Computed values

At the r²SCAN level, Ni2Ge in Pnma shows a Ni–Ge nearest-neighbor distance of 2.35 Å.
At the r2SCAN+rVV10 level, Li₂SbBr₆ in #58 shows an electric field gradient V_zz at Li of -0.03 ×10²¹ V/m², an electric field gradient V_zz at Sb of -1.91 ×10²¹ V/m², a quadrupole asymmetry parameter for antimony of 0.17, a magnitude of e²qQ/h at the Sb site of 25.0 MHz and a highest ν_NQR(Sb) of 7.46 MHz.
At the r²SCAN level, Sn₂Sc₅Si₂ in #64 shows a ΔE_f of -0.78 eV per atom.
At the r2SCAN+rVV10 level, Bi₂PdLa₅ in #62 shows a net magnetization of 0.054 T and a spin polarisation P(E_F) of 9 %.
At the r²SCAN level, Pd₂NiS₂ in #72 shows an ε_2 at 0.5 eV excluding the intraband (Drude) term of 55, an ε_2 at 0.75 eV excluding the intraband (Drude) term of 47, an ε_2 at 1 eV excluding the intraband (Drude) term of 42, an ε_2 at 1.25 eV excluding the intraband (Drude) term of 25, an ε_2 at 1.5 eV excluding the intraband (Drude) term of 21 and an ε_2 at 2 eV excluding the intraband (Drude) term of 19.
According to HSE06, ULiNaSe₃ in #12 has a calculated direct gap E_g^dir of 2.24 eV.
At the r²SCAN level, Al₄ZnCu₃Y₂ in #115 shows an elastic stiffness C11 of 172 GPa, an elastic stiffness C12 of 42.6 GPa, an elastic stiffness C13 of 77.7 GPa, an elastic stiffness C33 of 136 GPa, an elastic stiffness C44 of 49.5 GPa and an elastic stiffness C66 of 49.1 GPa.
According to r²SCAN, RbTlB₂H₈ in #166 has a B–H nearest-neighbor distance of 1.23 Å, a Tl–H nearest-neighbor distance of 2.88 Å and a Rb–H nearest-neighbor distance of 2.89 Å.
At the r²SCAN level, Pt₂CaBa₂ in #71 shows a ⟨q_Bader⟩(Ba) of 1.09 e, a ⟨q_Bader⟩(Ca) of 1.24 e and a ⟨q_Bader⟩(Pt) of -1.71 e.
According to r2SCAN+U+rVV10, MoTl₂Br₆ in #87 has a calculated E_gap of 0.51 eV.
According to r²SCAN, Ag₃As₂Se₄ in #15 has an atomic volume of 23.2 Å^3/atom.
According to r²SCAN, AlAgNaF₆ in #102 has an energy above the hull (EAH) of 52 meV/atom, a cohesive energy of the solid of 4.22 eV per atom and a calculated density of 4.05 g/cm³.
According to r²SCAN, SrMgAl2Ge2 in P-3m1 has a bulk resistivity times mean free path along the axis where the product is largest of 53.2 ×10⁻¹⁶ Ω m².
At the r²SCAN level, Zr₃Cu₂Na₂S₈ in #12 shows a ⟨q_Bader⟩(Na) of 0.89 e, a ⟨q_Bader⟩(Cu) of 0.41 e, a ⟨q_Bader⟩(Zr) of 2.17 e and a ⟨q_Bader⟩(S) of -1.14 e.
According to r²SCAN, Cu₂Pt₇La₃ in #166 has a Pt–Cu nearest-neighbor distance of 2.59 Å, a nearest-neighbour spacing d(Pt–Pt) of 2.72 Å, a La–Pt nearest-neighbor distance of 3.15 Å and a La–Cu nearest-neighbor distance of 3.17 Å.
According to r2SCAN+rVV10, Ba2In2Bi2P in C2/m has a color coordinate L* of 75, an a* coordinate in CIELAB color space of 4, a yellowness (b*) of -1 and a colour coordinate C* (CIELAB) of 4.
According to HSE06, Na2CeUS4 in P2/m has a calculated E_gap of 0.68 eV.
According to r²SCAN, Ba2SrAu3 in P-3m1 has an orbital-resolved DOS at E_F for Ba 5d (eV⁻¹ per Ba atom) of 1.06, an orbital-resolved DOS at E_F for Sr 4d (eV⁻¹ per Sr atom) of 0.71 and an orbital-resolved DOS at E_F for Au 5d (eV⁻¹ per Au atom) of 0.052.
At the r2SCAN+U level, CuBaP₂O₇ in #2 shows an O 2p electron count per atom (filled states) of 5.1 and a DOS-weighted average of E − E_VBM over occupied O 2p states of -2.87 eV.
At the r2SCAN+U level, Mg4Co5Te3O18 in C2/c shows an average atomic basin volume of magnesium from Bader analysis of 5.0 Å^3, an average atomic basin volume of cobalt from Bader analysis of 9.8 Å^3, an average atomic basin volume of tellurium from Bader analysis of 8.4 Å^3 and an average atomic basin volume of oxygen from Bader analysis of 13.6 Å^3.
According to r2SCAN+rVV10 shifted to the HSE06 gap, TlScGa2Br6 in R3 has a RI at 589 nm (polarization ⊥ c) of 2.27 and an index of refraction along c at a wavelength of 589 nm of 2.20.
According to r²SCAN, Fe₄Ti₅Sb₄ in #160 has a G of 63.1 GPa, a Young modulus of 158 GPa, a ν of 0.25, a calculated density of 7.18 g/cm³, a bulk modulus (K) of 105 GPa and a universal anisotropic index of 0.06.
According to r2SCAN+rVV10, C₁₆H₂₀INO₂ in #2 has an electron DOS effective mass of 12 m0, an effective conduction band density of states (300 K) of 1e+21 per cm³, an energy distance from the lowest conduction band to the next of 0.10 eV, a m_h* of 6.3 m0, a hole density-of-states effective mass of 7.3 m0 and an effective density of states in the valence band at 300 K of 4.9e+20 per cm³.
At the r²SCAN level, Hf₂CS in #160 shows an orbital-resolved DOS at E_F for Hf 5d (eV⁻¹ per Hf atom) of 0.14, an orbital-resolved DOS at E_F for C 2p (eV⁻¹ per C atom) of 0.021 and an orbital-resolved DOS at E_F for S 3p (eV⁻¹ per S atom) of 0.013.
At the r2SCAN+rVV10 level, C₇H₁₁CuI₂N₂ in #12 shows an average atomic basin volume of nitrogen from Bader analysis of 14.9 Å^3, an average atomic basin volume of hydrogen from Bader analysis of 5.6 Å^3, an average atomic basin volume of copper from Bader analysis of 15.8 Å^3, an average atomic basin volume of carbon from Bader analysis of 9.6 Å^3 and an average atomic basin volume of iodine from Bader analysis of 46.0 Å^3.
According to r²SCAN, TlNa₂ in #20 has an atomic volume of 29.7 Å^3/atom. Experiment gives TlNa2 (C2221) a volume of 30.14 Å³/atom (diffraction).
At the r2SCAN shifted to the HSE06 gap level, Sr2ScTaS6 in P21/c shows a refractive index at 589 nm nearly normal to the bc plane of 3.84, a refractive index at 589 nm at 6° to the c axis of 3.92 and an index of refraction along b at a wavelength of 589 nm of 3.98.
At the r2SCAN+rVV10 level, C₃₂H₃₂N₂ in #2 shows a G of 4.3 GPa, a Young modulus of 11.6 GPa, a ν of 0.36, a calculated density of 1.33 g/cm³, a bulk modulus (K) of 13.3 GPa and a universal anisotropic index of 2.8.
At the r²SCAN level, SnAlPt₄Sc₂ in #38 shows a color coordinate L* of 76, an a* coordinate in CIELAB color space of 3, a yellowness (b*) of 5 and a colour coordinate C* (CIELAB) of 6.
At the r²SCAN level, Sn₃TaTi₁₂ in #47 shows an elastic stiffness C11 of 210 GPa, an elastic stiffness C12 of 65.7 GPa, an elastic stiffness C13 of 82.9 GPa, an elastic stiffness C22 of 212 GPa, an elastic stiffness C23 of 70.6 GPa and an elastic stiffness C33 of 183 GPa.
According to r2SCAN+U, MnZnMg₆O₈ in #123 has a B_0 of 168 GPa.
According to r²SCAN, PrPS₄ in #142 has an electron DOS effective mass of 4.5 m0, an effective conduction band density of states (300 K) of 2.4e+20 per cm³, an energy distance from the lowest conduction band to the next of 0.00 eV, a m_h* of 2.3 m0, a hole density-of-states effective mass of 3.7 m0 and an effective density of states in the valence band at 300 K of 1.8e+20 per cm³.